DFT results

With PBE, we obtain for cubic CaHfIrZn (#216) a density of states N(E) averaged over approximately E_F ± 0.2 eV of 0.549 states/eV per atom and a ⟨v_F⟩ of 5.464 10⁵ m/s.
Calculations on N_O (next to 1 Cd and 3 Zn) in trigonal CdZnO2 (#156) (25% N substitution) with rSCAN (remark: doubtful) yield a net magnetic moment of the simulation cell (spin only) of 0.987 Bohr magnetons and a max. atomic spin moment m_s of 0.675 Bohr magnetons.
Calculations on rhombohedral Cd2PCl (#160) (at a (0001) biaxial strain of +2.4%, indices referred to the ordered structure's axes) with PBEsol yield a calculated E_gap (HOMO-LUMO) of 0.000 eV and a calculated maximum gap around the Fermi energy of 0.561 eV.
With PBE, we obtain for V_Ge^{0} (next to 2 Ge and 2 Si) in monoclinic Sn2Ge3Si3 (#6) (vs. pure elements, 32 atoms/cell) (remark: doubtful) an E_form of 1.2 eV.
With LDA, we obtain for F_i^{0} in 4H-ZnS (#186) (S-rich chemical potentials, 32 atoms per supercell, biaxial ε_∥ = +2.4% in (0001)) (remark: doubtful: it includes the strain energy of another functional's geometry) an E_form of -1.3 eV.
With MACE-MPA-0 (machine-learned potential), we obtain for tetragonal Th2SiGeO8 (#119) an arithmetic mean of the Voigt and Reuss shear moduli of 57.95 GPa, an isotropic Young's modulus in the Voigt–Reuss–Hill (VRH) scheme of 154.3 GPa, a frequency of the highest optical mode at Γ in the computed cell of 836.8 cm^-1, a mixing energy relative to ThGeO4 and ThSiO4 in the I41/amd structure of 1.386 meV/atom, a Poisson's ratio (Voigt–Reuss–Hill average) of 0.331 and a polycrystalline longitudinal sound velocity of 5.837 km s⁻¹.
With PBE, we obtain for the (11-20) surface of ZrTiN2 (P-6m2) (7.6 Å film) a density of states N(E) averaged over approximately E_F ± 0.2 eV of 0.538 states/eV per atom.
With PBEsol, we obtain for orthorhombic ZrPtSi2 (010) (#31) (11.5 Å thick layer) an average nearest-neighbor distance of 2.505 Å, a geometric slab thickness excluding atomic radii of 10.20 Å and a min. internuclear distance of 2.369 Å.
Calculations on monoclinic PtNiGeSi (#11) with r²SCAN yield a formation energy of -0.5 eV per atom.
With r²SCAN, we obtain for orthorhombic Sc2InN3 (#71) a mass density of 5.746 g/cm3, an average nearest-neighbor distance of 2.244 Å, an a-axis lattice constant of 3.238 Å, a length of lattice vector b of 4.568 Å, a unit-cell edge length c of 9.643 Å and a Sc–neighbour distance averaged over the 6 closest atoms of 2.265 Å.
Calculations on GeSb2Se2Te2 (R3m) with rVV10 yield a calculated maximum gap around the Fermi energy of 0.255 eV and a calculated E_gap (HOMO-LUMO) of 0.255 eV.
Calculations on monoclinic HfO2 (001) (#14) (5.2 Å thick layer) with LDA yield a calculated band gap of 4.2 eV. When bulk HfO2 (monoclinic, P21/c) is measured, the band gap is 5.8 eV.
Calculations on tetragonal Na3VO4 (100) (#121) (10.0 Å thick layer) with PBEsol yield an average nearest-neighbor distance of 1.904 Å, a geometric slab thickness excluding atomic radii of 8.977 Å and a min. internuclear distance of 1.697 Å.
Calculations on a neutral N interstitial in OsRu3B8 (Amm2) (36-atom cell) with PBE yield a density of states N(E) averaged over approximately E_F ± 0.4 eV of 0.210 states/eV per atom.
With PET-OMAD-S (machine-learned potential), we obtain for Ge substituting for Al (site 1 of 5) in GaAl5N3P3 (Cm) (1 in 15) an energy of substitution of 2.5 eV.
With PBEsol, we obtain for the (11-20) surface of Al2CTe (R3m) (7.3 Å film) a conduction band minimum below the vacuum level of 3.9 eV.
Calculations on trigonal CoRhAl (11-20) (#156) (4.0 Å thick layer) with SevenNet-0 (machine-learned potential) yield a surface energy σ of 1.7 J/m².
Calculations on orthorhombic Hf2TiC3 (#71) with PET-OMat-S (machine-learned potential) yield a formation energy of -0.9 eV per atom.
Calculations on an isolated sheet of orthorhombic GeS (#62) (2 ML) with HSE06@PBE yield an IP of 5.3 eV. As measured, GeS (orthorhombic (GeS-type, Pnma)) has an ionisation energy of 5.7 eV (photoemission).
Calculations on Mo4BCP2 (P-3m1) with PBEsol yield a density of states N(E) averaged over approximately E_F ± 0.4 eV of 0.671 states/eV per atom.
With PET-OMat-S (machine-learned potential), we obtain for an isolated sheet of Ga3TeSe2 a formation energy of -0.5 eV per atom.
Calculations on L12 La3In (111) (11.7 Å thick layer) with r²SCAN yield an electron work function of 3.1 eV.
With PBE, we obtain for Mg3SnSi2N6 (P31m) a calculated band gap of 0.4 eV.
Calculations on N_O (site 3 of 4) in monoclinic LuScSi2O7 (#5) (1 in every 21 substituted) with PBE (remark: doubtful: it includes the strain energy of another functional's geometry) yield an energy of substitution of 4.8 eV.
Calculations on orthorhombic FeB4 (010) (10.5 Å thick layer) with PBEsol (remark: doubtful) yield a density of states N(E) averaged over approximately E_F ± 0.2 eV of 0.259 states/eV per atom.
With PBEsol, we obtain for cubic Ca3MgF8 (#221) a V/N of 12 A^3/atom.
Calculations on rhombohedral PdCoOS (#160) with LAK yield a density of states N(E) averaged over approximately E_F ± 0.4 eV of 0.245 states/eV per atom.
Calculations on Bi substituting for Te in MoSTe (P-3m1) (1 in 8) with r²SCAN (remark: doubtful: it includes the strain energy of another functional's geometry) yield an energy of substitution of 1.1 eV.
Calculations on monoclinic GeSiN2O (#8) with PBEsol yield an a-axis lattice constant of 5.638 Å, a length of lattice vector b of 9.109 Å and a unit-cell edge length c of 4.995 Å.
With HSE06, we obtain for rhombohedral InAlPAs (#160) a calculated direct gap E_g,dir of 2.240 eV.
With PBE, we obtain for F_i^{0} in trigonal Cu2AlGaS4 (#164) (simulation box of 32 atoms) a net magnetic moment of the simulation cell (spin only) of 0.984 Bohr magnetons and a max. atomic spin moment m_s of 0.183 Bohr magnetons.
With MACE-MPA-0 (machine-learned potential), we obtain for monoclinic Zn4SnGe3O12 (#8) (remark: doubtful: the cell and its end members may not have kept one structure) a mixing energy relative to ZnGeO3 and ZnSnO3 in the Ibam structure of 3.440 meV/atom.